Simulation summary

formula  space group  system  theory  calculated band gap [eV]  lab value
B1 strontium oxide  -  -  GGA-PBE  3.31  band gap 6.0 eV
B1 strontium sulfide  -  under uniaxial strain of +3.6% in the [111] direction  HSE06@PBE  3.44  unstrained SrS (Fm-3m): band gap 4.1 eV
Pb2SnS2Se  I4/mmm  biaxial ε∥ = +0.75%, (001) plane  GGA-PBEsol  0.00  -
BAlN2  P-4m2  -  GGA-PBE  3.05  -
Mo3Al  Pm-3m  -  r²SCAN  0.00  Mo3Al (Pm-3n): band gap 0 eV (a metal, no gap)
B4 magnesium sulfide  -  -  LDA (VWN)  3.20  -
wurtzite lithium iodide  -  -  HSE  5.15  LiI (P63mc): optical gap 6.12 eV (film, exciton spectrum)
fluorite-type niobium dihydride  Fm-3m  under uniaxial strain of +2.4% in the [001] direction  GGA-PBEsol  0.00  -